DFT results

tetragonal ordered AlP<sub>0.4</sub>Sb<sub>0.6</sub> [I-4m2, No. 119] was studied in PET-MAD-S 1.6 (machine-learned potential), where its B<sub>0</sub> equals 60 GPa. hexagonal Zr<sub>2</sub>TiMnAl<sub>3</sub> [P6mm, No. 183] was studied in mBEEF (remark: doubtful), where its cell volume per atom equals 17.5 Å^3/atom. Within HSE06, double perovskite Rb<sub>2</sub>LiYBr<sub>6</sub> is found to have a computed energy band gap of 5.37 eV. Within r2SCAN, hexagonal Mo<sub>2</sub>P<sub>3</sub> [P-6m2, No. 187] (+2.25% equibiaxial strain in (0001), other strain components zero) is found to have an avg. NN distance r<sub>NN</sub> of 2.353 angstrom, a shortest Mo nearest-neighbour distance of 2.430 angstrom and a distance from molybdenum to the furthest atom in its first coordination sphere of 2.498 angstrom. Within r²SCAN+D3(BJ)-ATM, tetragonal Li<sub>2</sub>AcBS<sub>4</sub> [I-42m, No. 121] is found to have a reciprocal of the direction-averaged inverse hole effective mass of 0.780 m₀. hexagonal CuTiSn [P6<sub>3</sub>mc, No. 186] was studied in HSE06 (remark: doubtful: it includes the strain energy of another functional's geometry), where its ΔH<sub>f</sub> equals -0.26 eV atom⁻¹. trigonal CsNaCrCl<sub>6</sub> [P312, No. 149] (in the CsNaMoCl<sub>6</sub> lattice) was studied in LDA+U, where its average DOS within approximately ±0.2 eV of the Fermi level equals 1.551 states/eV per atom, its spin polarization near E<sub>F</sub> equals 63.63 % and its largest local magnetic moment (spin contribution) equals 2.611 Bohr magnetons. Within HSE06, TiNb2V [F-43m] is found to have a computed energy band gap of 0.00 eV. tetragonal LuScV<sub>2</sub>O<sub>8</sub> [I-4m2, No. 119] was studied in CHGNet 0.3.0 (machine-learned potential), where its B<sub>0</sub> equals 135 GPa. rhombohedral Ba<sub>2</sub>La<sub>4</sub>SO<sub>7</sub> [R3m, No. 160] (ε<sub>biax</sub> = +3% in the (0001) plane) was studied in PBEsol+D3(BJ), where its computed min. direct gap equals 3.403 eV. rhombohedral ordered CdS<sub>0.25</sub>Se<sub>0.25</sub>Te<sub>0.5</sub> [R3m, No. 160] was studied in B3LYP+SOC, where its computed energy band gap equals 0.82 eV. Within r2SCAN, Ta5V [P4/mmm] is found to have a mass density of 15.29 g/cc, an avg. NN distance r<sub>NN</sub> of 2.803 angstrom, a unit-cell parameter a of 3.254 angstrom, a c lattice constant of 9.800 angstrom and an average of the 8 shortest interatomic distances from the V site of 2.757 angstrom. monoclinic InNbO<sub>4</sub> (indium orthoniobate) [P2/c, No. 13] was studied in PET-OMAD-S (machine-learned potential), where its B<sub>0</sub> equals 168 GPa. In the lab, it shows a bulk modulus of 179 GPa (powder, synchrotron X-ray diffraction under pressure). tetragonal VCo<sub>2</sub>Zn [P4/mmm, No. 123] (strained +3% in shear between [110] and [001]) was studied in PBEsol, where its wavenumber of the lowest-lying optical phonon at the Brillouin zone centre (negative if imaginary) equals 178.2 cm^-1. Within optB86b-vdW, tetragonal VNi [P4/mmm, No. 123] is found to have a ΔH<sub>f</sub> of -0.20 eV atom⁻¹. Within r²SCAN+rVV10, cubic Mn<sub>2</sub>FeGe [F-43m, No. 216] is found to have a cell volume per atom of 12.5 Å^3/atom. Within PBEsol, cubic ScCu<sub>4</sub>Cd [F-43m, No. 216] (in the ScCu<sub>4</sub>In lattice) (remark: without LO-TO splitting) is found to have a highest-frequency Γ mode without LO–TO splitting of 308 cm^-1. monoclinic K<sub>2</sub>PbZrTe<sub>4</sub> [P2/m, No. 10] was studied in HSE06, where its computed energy band gap equals 0.76 eV. Within PBEsol, tetragonal BaPtAl<sub>3</sub> [I4mm, No. 107] is found to have a wavenumber of the lowest-lying optical phonon at the Brillouin zone centre (negative if imaginary) of 83.38 cm^-1. orthorhombic Ta<sub>5</sub>W [Cmmm, No. 65] was studied in r²SCAN-L, where its average DOS within approximately ±0.4 eV of the Fermi level equals 1.138 states/eV per atom. Within HSE06, hexagonal Lu<sub>2</sub>CS [P6<sub>3</sub>/mmc, No. 194] is found to have a ΔH<sub>f</sub> of -1.47 eV atom⁻¹. cubic CsKTe [F-43m, No. 216] was studied in HSE06, where its computed min. direct gap equals 2.929 eV. triclinic BeInAlTeSe<sub>3</sub> [P1, No. 1] was studied in mTASK (remark: doubtful), where its reciprocal of the direction-averaged inverse hole effective mass equals 0.501 m₀. tetragonal MgRhCu<sub>2</sub> [P4/mmm, No. 123] was studied in PBEsol, where its average DOS within approximately ±0.4 eV of the Fermi level equals 0.519 states/eV per atom. Within Stillinger-Weber (force field), Cd3Zn2Se2Te3 [R3m] is found to have a shear modulus (VRH average) of 23.90 GPa, an isotropic Young's modulus in the Voigt–Reuss–Hill (VRH) scheme of 61.93 GPa, an elastic constant C<sub>11</sub> of 83.49 GPa, an elastic constant C<sub>12</sub> of 34.06 GPa, an elastic constant C<sub>13</sub> of 32.57 GPa and an elastic constant C<sub>33</sub> of 89.85 GPa. Within r2SCAN, CaAl2C2 [P-3m1] is found to have a ΔH<sub>f</sub> of -0.40 eV atom⁻¹. Ba2CrTaO6 [Fm-3m] was studied in PBEsol+U (remark: not the ground state), where its largest local magnetic moment (spin contribution) equals 2.800 Bohr magnetons. trigonal Au<sub>5</sub>Cu [P-3m1, No. 164] was studied in r2SCAN, where its bulk resistivity at room temperature equals 3.6 μΩ-cm. Within EV93, rhombohedral Li<sub>2</sub>CaMgBr<sub>6</sub> [R3, No. 146] is found to have a one-third of the trace of the high-frequency dielectric tensor of 3.181, an isotropically averaged refractive index n(λ → ∞) of 1.784 and a double refraction (n<sub>e</sub> − n<sub>o</sub>) of 0.004. CoRh4Al5 [P4/m] was studied in LDA, where its average DOS within approximately ±0.2 eV of the Fermi level equals 0.330 states/eV per atom. orthorhombic Ti<sub>3</sub>SnO<sub>8</sub> [C222, No. 21] was studied in PET-OMAD-S (machine-learned potential), where its cell volume per atom equals 12.0 Å^3/atom. monoclinic YLuF<sub>2</sub>Cl<sub>4</sub> [C2, No. 5] was studied in LDA (remark: doubtful), where its reciprocal of the direction-averaged inverse hole effective mass equals 1.419 m₀.